Formula	Symmetry	Theory	Volume [Å³ per atom]	lab value
rhombohedral KIO3	-	HSE	18	KIO3 (P1): volume 17.78 Å³/atom (diffraction)
KIn(TeO3)2	Pnma, No. 62	SCAN	16	volume 16.01 Å³/atom (298 K, diffraction)